Calculated properties

Crystal  Space group  System  Method  Remark  Calculated bandgap energy [eV]  experiment
In6S7  P21/m  -  HSE06@PBE  -  0.58  band gap 0.64 eV (single crystal, electrical conductivity and Hall coefficient against temperature)
monoclinic Si4GeC3  Cm  under uniaxial strain of -0.75% in the [010] direction  GGA-PBE  -  0.00  -
trigonal Sc3YIn2Ga3N9  P31m  under uniaxial strain of -3% in the [1-100] direction  GGA-PBE  -  1.73  -
tetragonal BaSr2Ge3O9  P4/mmm  biaxially strained by +1.5% in the (110) plane  GGA-PBEsol  -  0.00  -
orthorhombic AuCu2Sn  Ama2  -  TPSS  -  0.00  -
hexagonal Ge3Sn  P6_3mc  -  PBE0  doubtful: the step to a band edge, which was taken from another method's bands, may not hold here  0.23  -
rhombohedral Cd2PbGeO6  R3  at the lattice parameters of Cd2SnGeO6  GGA-PBEsol  -  0.39  -
galena (lead(II) sulfide)  -  under uniaxial strain of +2.4% in the [111] direction  GGA-PBE  -  0.34  unstrained PbS (Fm-3m): band gap 0.41 eV (direct)
tetragonal lanthanum tantalate  P-4m2  at the lattice parameters of YTaO4  GW (G₀W₀@PBE)  -  2.84  -
Föppl-structure lithium peroxide  -  under uniaxial strain of +1% in the [11-20] direction  GW (G₀W₀@PBE)  -  5.31  unstrained LiO (P63/mmc): optical gap 3.0 eV (powder, 295 K, UV/Vis diffuse reflectance)
monoclinic MgCdZn6O8  Cm  biaxially strained by +1% in the (001) plane  PBE0@PBE  -  3.21  -
CuPt-ordered GaAlAs2  -  ε = +3.6% along [0001], all other strain components zero  GGA-PBE  -  0.42  -
hexagonal PbSi2C3  P6_3mc  -  PBEsol+D3(BJ)  -  0.43  -
monoclinic InSc2BN4  Cm  biaxially strained by +1.5% in the (010) plane  r2SCANh  -  1.70  -
orthorhombic zinc metatitanate  Imma  -  r²SCAN  -  2.45  ZnTiO3 (R-3): band gap 3.1 eV
GeBi2S2Te2  I-4m2  at 2 GPa  HSE  doubtful: the step to a band edge, which was taken from another method's bands, may not hold here  0.00  -
monoclinic lead metagermanate  Cm  under uniaxial strain of +2% in the [100] direction  GGA-PBE  doubtful: it relaxed to a cell whose proportions differ from the given one's by over 8%  0.57  PbGeO3 (phase not stated): optical gap 3.94 eV (powder, nanostructure, flower-like microstructures of nanorods 100-300 nm wide, optical absorption edge)
monoclinic Be3CdO4  Pm  at the lattice parameters of Be3ZnO4  HSE06@PBE  -  4.27  -
monoclinic YScIn2N4  P2/m  ε = +1% along [100], all other strain components zero  DFT-LDA  -  1.69  -
trigonal Rb2PtC2  P-3m1  at the lattice parameters of K2PtC2  HSE06@PBE  -  2.02  -
monoclinic YSc3Al2N6  C2  -  r²SCAN  -  0.92  -
hexagonal Mo2SSe3  P-6m2  -  DFT-LDA  -  0.34  -
trigonal MgCd2ZnS4  P3m1  under uniaxial strain of -1% in the [1-100] direction  GGA-PBEsol  -  1.44  -
anti-bixbyite magnesium phosphide  -  -  HSE  -  2.24  band gap 1.6 eV (approximate value)
FePSe3  R-3  -1.5% biaxial strain in the (0001) plane  GGA-PBEsol  doubtful  0.00  unstrained FePSe3 (rhombohedral, R-3): optical gap 1.3 eV
orthorhombic In3Na5O4  Pmm2  under uniaxial strain of -0.5% in the [010] direction  r2SCAN+D3(BJ)  -  0.00  -
cubic strontium hafnate  -  under 5 GPa  GW (G₀W₀@PBE)  -  5.44  SrHfO3 (cubic perovskite, Pm-3m) at ambient pressure: band gap 6.1 eV
trigonal InGa2P3  P3m1  -  PBEsol+D3(BJ)  -  1.09  -
cubic zirconium tetraiodide  P-43m  biaxially strained by -2% in the (001) plane  PBE0@PBE  -  4.27  -
orthorhombic ZrNbN2  Pmma  -  GGA-PBE  -  0.00  -
Li3AgCl3Br  I4mm  -2% uniaxial strain along [110]  HSE06@PBE  -  3.90  -
indium monoselenide  -  two-dimensional crystal  r²SCAN  -  1.95  -